{"compound": "Pt8PdAl2", "space_group": "C2/m", "system": "(001) surface, 11.9-Å-thick slab", "method": "DFT (r2SCAN)", "average distance from each atom to its closest neighbor [Å]": 2.605, "vertical distance between the film's topmost and bottommost nuclei [Å]": 11.17, "min. internuclear distance [Å]": 2.504}
{"compound": "Zn3Ta2O8", "space_group": "C2/c", "method": "GW (G0W0 from r2SCAN)", "calculated maximum bandgap in the neighbourhood of the Fermi energy [eV]": 5.481, "calculated energy gap between occupied and unoccupied states [eV]": 5.481, "experiment": "band gap 4.5 eV (powder, UV-Vis diffuse reflectance)"}